Simulation summary

| formula | space group | system | functional | cell volume per atom [Å^3/atom] | experiment |
|---|---|---|---|---|---|
| Ga4 Ni1 Sm1 | Cmcm, No. 63 | - | DFT-PBE | 17.7 | - |
| Co1 Mg3 O8 Si2 | Imma, No. 74 | - | PBE+U | 9.9 | - |
| Al1 Ca2 Nb1 O6 | P4/mmm, No. 123 | - | DFT-PBE | 11.8 | - |
| In2B4N5P | P3m1 | - | r2SCAN+rVV10 | 11.2 | - |
| C1 N1 Nb1 W1 | Pmm2, No. 25 | - | SevenNet-l3i5 (machine-learned potential) | 10.9 | - |
| Ga3BP3Sb | Pmm2 | - | DFT (LDA) | 19.0 | - |
| BaMnO3 | P63mc | spins alternating (10-10) planes | DFT-PBEsol | 13.4 | BaMnO3 (P63/mmc): volume = 13.54 Å³/atom (diffraction) |
| Ge1 Si3 W2 | Pm, No. 6 | - | DFT-PBEsol | 13.8 | - |
| zinc-blende cadmium monosulfide | - | P = 8 GPa | DFT-r2SCAN | 22.9 | CdS (F-43m) at ambient pressure: volume = 24.81 Å³/atom (diffraction) |
| Ag1 Pd1 Si1 Ti1 | F-43m, No. 216 | - | DFT-PBEsol | 14.8 | - |
| caesium silver antimony chloride double perovskite | - | biaxial ε∥ = +1%, (110) plane | PET-OMAD-S+D3(BJ) (machine-learned potential) | 28.7 | unstrained Cs2AgSbCl6 (Fm-3m): volume = 30.32 Å³/atom (213 K, diffraction) |
| In3Pb2 | C2/m | - | DFT-PBE | 29.1 | - |
| ZrTa2C3 | P2/m | - | PET-OMAD-S (machine-learned potential) | 11.4 | - |
| Al2 Ga1 In1 O6 | R3, No. 146 | biaxial ε∥ = +0.75%, (0001) plane | SevenNet-0 (machine-learned potential) | 10.2 | - |
| O8 Ti3 V1 | P-4m2, No. 115 | [001] axis strained uniaxially by -1.6% | DFT-PBE | 11.4 | - |
| S1 Se5 Ti3 | P3m1, No. 156 | - | rev-vdW-DF2 | 21.0 | - |